Within TASK, ZnHF in Pmn21, orthorhombic is found to have a harmonic mean of the directional hole effective masses of 0.621 m_0 and an optical transition energy (median) of 8.461 eV. Mn5Fe2Ni7 in P4/mmm, tetragonal (+2.4% biaxial strain in the (001) plane) was studied in r2SCAN, where its average DOS within approximately ±0.4 eV of the Fermi level equals 0.591 states/eV per atom, its spin polarisation in the vicinity of the Fermi level equals -51.33 %, its maximum local spin moment equals 3.915 μB, its elastic strain energy equals 10.75 meV/atom and its average in-plane normal stress (+ tensile, − compressive) equals 6.268 GPa. Within HSE12, Zr2ZnAl in Pmmm, orthorhombic is found to have a frequency of the lowest Γ-point optical mode (negative values denote imaginary frequencies) of 119.3 cm⁻¹. Within PBEsol, high-pressure clinoenstatite (magnesium metasilicate) is found to have an optical transition energy (median) of 12.20 eV. Within SevenNet-0+D3(BJ) (machine-learned potential), Hf2N2Se in Immm is found to have an atomic volume of 17.3 A^3/atom. Within PBEsol+DMFT, Zr3NbGa2C2 in P-6m2, hexagonal is found to have a highest long-lived on-site d-electron moment in the paramagnetic (PM) phase of 0.000 μB, a maximum equal-time d-shell moment of 1.695 μB and a quasi-particle mass in units of the bare band mass of 1.027. Within PBEsol+D3(BJ), GeP (germanium phosphide) in P-3m1, trigonal is found to have an atomic volume of 18.5 A^3/atom. Measurements on GeP (C2/m) find a volume of 20.75 Å³/atom (90 K, diffraction). KGaBr6 in P1, triclinic was studied in r2SCAN (remark: doubtful: the k-points may have missed a band edge, or a crossing of bands), where its electron effective mass m* equals 2.36 m_0. Within BEEF-vdW, KHI2 in R-3m, rhombohedral is found to have a frequency of the lowest Γ-point optical mode (negative values denote imaginary frequencies) of 37.96 cm⁻¹. AsTe2 in R-3m, rhombohedral was studied in r²SCAN+D3(BJ), where its average DOS within approximately ±0.2 eV of the Fermi level equals 0.754 states/eV per atom. Within HISS, C5H10N10O2 in P-1, triclinic is found to have a calculated E_gap of 5.13 eV. Within LDA+U, CaMnO3 (calcium manganite) in Cmcm, orthorhombic is found to have a maximum local spin moment of 2.808 μB. Experiment gives CaMnO3 (orthorhombic perovskite, Pnma) an ordered moment of 2.75 μB (for Mn). titanium dioxide(H) was studied in HSE06, where its calculated direct gap E_g,dir equals 4.194 eV. When TiO2 (anatase, I41/amd) is measured, the smallest direct gap is 3.5 eV. Ag2HgSiS4 in Pmn21, orthorhombic (-1.5% biaxial strain in the (001) plane) was studied in PBEsol, where its optical transition energy (median) equals 4.729 eV, its elastic strain energy equals 2.949 meV/atom and its average in-plane normal stress (+ tensile, − compressive) equals -1.303 GPa. Cu4Zr2Te5S in Cm was studied in HSE06, where its shortest S nearest-neighbour distance equals 2.293 Å and its d_max from S to its first coordination shell equals 2.538 Å. Within PET-MAD-S 1.6 (machine-learned potential), Cd5Pb2Se7 in R3m, rhombohedral (remark: without LO-TO splitting) is found to have an ω_max(Γ) of 191 cm⁻¹. Mn2STe in I-42d, tetragonal was studied in PBEsol (remark: not the ground state), where its average DOS within approximately ±0.2 eV of the Fermi level equals 0.642 states/eV per atom, its spin polarisation in the vicinity of the Fermi level equals -39.07 %, its VRH shear modulus G equals 12.17 GPa, its Young's modulus E in the Hill approximation equals 32.35 GPa, its stiffness matrix element C11 equals 40.30 GPa and its stiffness matrix element C12 equals 25.73 GPa. Ga4B4As6BiSb in Pm, monoclinic was studied in HSEsol, where its calculated direct gap E_g,dir equals 0.673 eV. Li2KICl2 in I-42m, tetragonal (on the lattice of Li2TlICl2) was studied in r2SCAN (remark: doubtful), where its harmonic mean of the directional hole effective masses equals 2.082 m_0. Within SG4, La2AgAuSn4 in Amm2, orthorhombic is found to have an atomic volume of 24.8 A^3/atom. Within GLLB-SC, C6H4ClNO2 in P1, triclinic is found to have a calculated direct gap E_g,dir of 4.986 eV. NbRuCoTi in F-43m was studied in MS-PBEl (remark: not the ground state), where its ΔE_f equals -0.44 eV/atom. V2Co3Pt in C2, monoclinic was studied in PBEsol, where its total magnetic moment per atom equals 0.28 μB per atom. C26H12F2N2O4 in P21/c, monoclinic (at 2 GPa) was studied in HSE06+D3, where its atomic volume equals 9.2 A^3/atom. Experiment gives C26H12F2N2O4 (P21/c) at ambient pressure a volume of 10.64 Å³/atom (295 K, diffraction).